Simulation summary

LDA run on FeAsS (iron sulfarsenide) in P21/c, monoclinic, under biaxial strain of +2% in the (100) plane (remark: doubtful) finished: m_e* = 0.93 m₀
PET-OMat-S (machine-learned potential) run on Sc2In3Al2N7 in R3m, rhombohedral finished: mean atomic volume = 11 Å3/atom
PBE run on corderoite (Hg3S2Cl2) in I213, at 2 GPa finished: mean atomic volume = 26 Å3/atom; vs experiment: Hg3S2Cl2 (I213) at ambient pressure: volume = 25.52 Å³/atom (diffraction)
r²SCAN run on cubic perovskite CsCdF3 in Pm-3m, -1% biaxial strain in the (001) plane finished: lowest optical-branch frequency at the BZ center (negative for an imaginary mode) = 83.12 1/cm
rigid-ion Morse (force field) run on ZnO (zinc(II) oxide) in F-43m, cubic, uniaxial strain ∥ [111]: -0.8% (remark: without LO-TO splitting) finished: maximum zone-center phonon frequency (no LO-TO splitting) = 477 1/cm; vs experiment: ZnO (P63mc): highest zone-centre phonon = 552 cm⁻¹ (the silent B1 mode, at 10 K, by inelastic neutron scattering, on a single crystal)
PBEsol run on fcc cobalt finished: mean density of states in a window of roughly ±0.2 eV centred on E_F = 1.142 states/eV per atom, Fermi velocity averaged over the Fermi surface = 3.741 10⁵ m/s, spin polarization around the Fermi energy = -73.83 %, modulus of rigidity (Hill average) = 113.7 GPa, Young's modulus (Voigt–Reuss–Hill average) = 294.1 GPa, c11 = 326.0 GPa; vs experiment: Young's modulus = 199.7 GPa (β (fcc), 298 K), C11 = 225 GPa (298 K); Co (P63/mmc): shear modulus = 76.3 GPa
PBE run on CoCu in Pm-3m finished: mean density of states in a window of roughly ±0.2 eV centred on E_F = 0.939 states/eV per atom, Fermi velocity averaged over the Fermi surface = 3.017 10⁵ m/s, spin polarization around the Fermi energy = -67.85 %, largest atomic spin magnetic moment = 1.501 μB, energy relative to the P-6m2 phase = 124.7 meV per atom
r²SCAN run on AlSb (aluminum antimonide), at p = 1.5 GPa (remark: without LO-TO splitting) finished: maximum zone-center phonon frequency (no LO-TO splitting) = 324 1/cm; vs experiment: AlSb (F-43m) at ambient pressure: highest zone-centre phonon = 319 cm⁻¹ (infrared reststrahlen reflectivity)
PBEsol+D3(BJ)-ATM run on LiOH (lithium hydroxide) in P4/nmm, tetragonal, under uniaxial strain of -2.4% in the [110] direction, other dimensions fixed finished: E(ε) − E(0) = 1.317 meV per atom, σ_uniaxial (tensile > 0) = -2.170 GPa
PBEsol run on beta-lithium orthovanadate, under biaxial strain of +1.5% in the (001) plane finished: mean atomic volume = 11 Å3/atom; vs experiment: unstrained Li3VO4 (Pmn21): volume = 10.65 Å³/atom (diffraction)
PBE run on SbAlP2 in R3m finished: ΔE_f = -0.1 eV/atom
SevenNet-l3i5 (machine-learned potential) run on PtNiGe in I-4m2, tetragonal, under biaxial strain of -0.75% in the (001) plane finished: mean atomic volume = 15 Å3/atom
PET-OMAD-S (machine-learned potential) run on Si3Ge7C2 in Cm finished: bulk modulus B = 92 GPa
SevenNet-l3i5 (machine-learned potential) run on FeNi2O3 in P-3m1, trigonal (remark: not the ground state) finished: c44 = 51.05 GPa
PBE run on GeSi3O8 in Immm finished: calculated band-gap energy = 3.5 eV
LDA run on CoHfF6 in Fm-3m (remark: doubtful: the run may have ended in a false, metastable or unconverged electronic or spin state) finished: mean density of states in a window of roughly ±0.2 eV centred on E_F = 0.908 states/eV per atom
PBE run on ordered W0.5Mo0.5 in Cmmm, orthorhombic, under biaxial strain of -3% in the (100) plane finished: mean atomic volume = 15 Å3/atom
PBE run on HgB2ZrO6 in R-3 finished: mean atomic volume = 12 Å3/atom
PBEsol run on ZnSiO3 (zinc metasilicate) in R32, rhombohedral, uniaxial strain ∥ [11-20]: +3% finished: mean transverse strain ε_trans = -0.966 %
PET-OMat-S (machine-learned potential) run on PbSiGe2 in Cm, monoclinic, P1 configuration, 50% heteroatomic pairs finished: mean atomic volume = 27 Å3/atom
HSE06 run on epsilon-iron monosilicide in P213, cubic (remark: doubtful: the step to a band edge, which was taken from another method's bands, may not hold here) finished: calculated band-gap energy = 1.4 eV; vs experiment: band gap = 0.07 eV (cubic B20, single crystal, infrared reflectivity)
PBEsol run on Ba2RuPbO6 in P4/mmm, tetragonal finished: mass per unit volume = 7.761 g/cm3, average nearest-neighbor distance = 2.189 Å, unit cell dimension a = 4.163 Å, c-axis length = 8.384 Å, avg. NN distance at the Ru site (6 neighbors) = 2.026 Å
LDA run on Fe4As in Pm-3m, cubic finished: mean atomic volume = 15 Å3/atom
Stillinger-Weber (force field) run on Cd2Zn2SeSTe2 in P3m1, trigonal finished: modulus of rigidity (Hill average) = 28.28 GPa, Young's modulus (Voigt–Reuss–Hill average) = 72.96 GPa, c11 = 94.57 GPa, c12 = 38.53 GPa, c13 = 37.40 GPa, c33 = 105.8 GPa
revTPSS run on MnPC in Pmm2, orthorhombic finished: mean density of states in a window of roughly ±0.2 eV centred on E_F = 0.420 states/eV per atom, spin polarization around the Fermi energy = -36.57 %, largest atomic spin magnetic moment = 3.221 μB
r²SCAN run on HfS2 (hafnium disulphide), two-dimensional structure finished: m_e* = 0.46 m₀
SevenNet-l3i5 (machine-learned potential) run on Heusler VCo2Al (remark: without LO-TO splitting) finished: maximum zone-center phonon frequency (no LO-TO splitting) = 241 1/cm
PBE run on TiAu2 in I4/mmm, tetragonal, +1.6% biaxial strain in (001), no Poisson relaxation finished: calculated band-gap energy = 0.0 eV
r²SCAN run on MgZn5O6 in P3m1, trigonal, uniaxial strain ∥ [1-100]: +2% finished: unit cell dimension a = 3.289 Å, c-axis length = 15.50 Å, mass per unit volume = 5.186 g/cm3, average nearest-neighbor distance = 1.977 Å, smallest first-neighbour distance of oxygen = 1.966 Å, longest O bond length in the first coordination shell = 1.991 Å
PBEsol run on Na6SnWO8 in P2, monoclinic, under biaxial strain of -1.2% in the (001) plane (remark: doubtful) finished: harmonic mean of the directional hole effective masses = 2.595 m₀
r²SCAN run on KLaRu2O6 in Amm2, orthorhombic (remark: doubtful: the gap is so narrow that the bands may be crossed or inverted) finished: calculated E_g (direct) = 0.043 eV
GFN1-xTB (tight binding) run on Pb6SSe3Te2 in Pm, +3% uniaxial strain along [001] finished: E(ε) − E(0) = 0.507 meV per atom, σ_uniaxial (tensile > 0) = 0.281 GPa